DFT results

crystal  space group  system  functional  remark  result  lab value
SrCa2Ga3Ge3H3  R3, no. 146  -  r2SCAN  -  CBM effective mass 0.27 m_0  -
HfSnO4  Cmmm, no. 65  -  PBE  -  lattice parameter a 6.847 Å; cell parameter along the b axis 6.897 Å; c lattice constant 3.223 Å  -
Pb3Br4Cl2  -  two-dimensional (2D) nanosheet  PBE  -  VBM depth below vacuum 7.08 eV  -
Mg3S2Te  P31m, no. 157  -  PBEsol  -  atomic volume 25.7 Å³ per atom  -
Co4NiPt2Cu5  Pmm2, no. 25  -  PET-OMat-S (machine-learned potential)  -  K0 173 GPa  -
CoAl3(111) surface  Pm-3m, no. 221  10.9 Å slab  PET-OMat-S (machine-learned potential)  -  surface energy 0.86 J/m^2  -
TaVO5  P21/m, no. 11  two-dimensional (2D) nanosheet, 1-layer  HSE06  -  VBM depth below vacuum 9.71 eV  -
C15 LaRu2  Fd-3m, no. 227  neutral vacant La site, simulation box of 24 atoms  LDA  -  electronic density of states near the Fermi level (within about 0.4 eV) 1.527 states/eV per atom  -
Sn3Si5  P-43m  -  PET-OMat-S (machine-learned potential)  -  longitudinal wave velocity of the polycrystalline aggregate 5.277 km s⁻¹; S-wave velocity of the polycrystalline material 3.084 km s⁻¹; θD from the mean sound velocity 344.7 K  -
HfZrSi2O8  I-4m2, no. 119  In on the Si site (site 2 of 2), substituted fraction x = 1/6  r2SCAN  doubtful: the moment doesn't fit the electron count, so bands are partly filled on this k-mesh  net spin magnetization integrated over the cell 0.644 Bohr magnetons; maximum site-projected spin moment 0.095 Bohr magnetons  -
ScGa2Al3N6  Cm, no. 8  neutral vacant Ga site (site 1 of 2), simulation box of 36 atoms  r2SCAN  -  net spin magnetization integrated over the cell 3 Bohr magnetons; maximum site-projected spin moment 0.518 Bohr magnetons  -
BaSrTiSnO6  F-43m, no. 216  -  PBE0  doubtful: it includes the strain energy of another functional's geometry  mixing enthalpy with respect to Fm-3m Ba2TiSnO6 and Fm-3m Sr2TiSnO6 6.165 meV atom⁻¹  -
TiVO4  Cm, no. 8  -  r2SCAN  -  electronic density of states near the Fermi level (within about 0.4 eV) 0.180 states/eV per atom; spin polarization near the Fermi level 99.94 %; maximum site-projected spin moment 0.968 Bohr magnetons  -
pyrite TiO2  -  -  PBE  -  atomic volume 9.8 Å³ per atom  TiO2 (P42/mnm): volume 10.38 Å³/atom (diffraction)
CdHgIr2O6  Amm2, no. 38  -  MACE-MPA-0 (machine-learned potential)  -  Γ-point frequency of the computational cell's topmost phonon branch 586.3 cm^-1  -
InN(110) surface  F-43m, no. 216  14.1 Å slab  PBEsol  -  surface energy 1.47 J/m^2  -
WMoSe3Te  P2/m, no. 10  two-dimensional (2D) nanosheet, 1-layer  PBE+D3(BJ)  -  average nearest-neighbour interatomic distance 2.563 Å; height difference Δz between the highest and lowest atoms 3.571 Å; lattice parameter a 3.343 Å; cell parameter along the b axis 5.772 Å  -
Al3Ga3As4Bi2  Cm  neutral As interstitial, 48-atom cell, from the pure elements  r2SCAN+rVV10  doubtful: it includes the strain energy of another functional's geometry  energy of formation 2.33 eV  -
chalcopyrite AgGaS2(110) surface  I-42d, no. 122  6.1 Å slab  vdW-DF  -  electron affinity 3.96 eV  -
Zr2MoRh3  R-3m  Ta substituting for Zr, under -1.5% of biaxial strain in the (0001) plane ({111} on the underlying cubic axes), 1 in 8  RPBE  doubtful: it includes the strain energy of another functional's geometry  energy of substitution 0.95 eV  -
LaCrAsS  P4/nmm, no. 129  neutral vacant La site, 32-atom cell, chemical potentials of the pure elements  PBEsol  -  energy of formation 6.44 eV  -
tetragonal double perovskite Sr2GaSbO6(100) surface  -  5.5 Å slab  r2SCAN  -  surface energy 1.14 J/m^2  -
ScAu2  I4/mmm  (100) surface, 5.3 Å film  MACE-MPA-0 (machine-learned potential)  -  surface energy 1.36 J/m^2  -
Cd2Zn2TeSe3  R3m, no. 160  -  LDA  doubtful: the cell and its end members may not have kept one structure  mixing enthalpy with respect to R3m CdZnTe2 and R3m CdZnSe2 32.51 meV atom⁻¹  -
CaCl2  P-3m1, no. 164  -  PET-MAD-S 1.6+D3(BJ) (machine-learned potential)  -  atomic volume 27.6 Å³ per atom  CaCl2 (Pnnm): volume 28.09 Å³/atom (diffraction)
CdSnSi2O7  C2, no. 5  Bi on the Si site, substituted fraction x = 1/6  PBEsol  -  lattice parameter a 6.833 Å; cell parameter along the b axis 8.728 Å; c lattice constant 4.758 Å; doped-site bond distance d_avg, averaged over the 4 nearest neighbours 2.105 Å; ΔV/V (per-atom volumes) 4.663 %  -
Cs2CdHgF6  Fm-3m, no. 225  neutral vacant Cs site, simulation box of 30 atoms  PBE  -  mean radial displacement of the defect's first coordination shell (positive outward) 0.080 Å; largest displacement of a host atom 0.122 Å  -
GeSnSi4N8  Pm, no. 6  -  PBEsol  -  atomic volume 11.7 Å³ per atom  -
Na3AgF4  Pm-3m, no. 221  -  PBE+D3(BJ)  doubtful: it includes the strain energy of another functional's geometry  enthalpy of formation -2.29 eV per atom  -
Sn3GeSi2N8  Pm  -  PBE  -  mean interatomic distance between tin and its 4 nearest neighbouring atoms 2.037 Å  -
ordered GaSe0.625S0.375  P3m1, no. 156  neutral Se-on-S antisite defect (site 1 of 3), simulation box of 48 atoms  HSE06  -  computed maximum gap around the Fermi energy 2.005 eV; computed ε(lowest unoccupied) − ε(highest occupied) 2.005 eV  -
ordered Sn0.25Si0.25Ge0.5  P3m1, no. 156  As on the Ge site (next to 1 Ge and 3 Sn), 5.56% As-doped, under +2% (0001) epitaxial strain  LDA  -  electronic density of states near the Fermi level (within about 0.4 eV) 0.152 states/eV per atom  -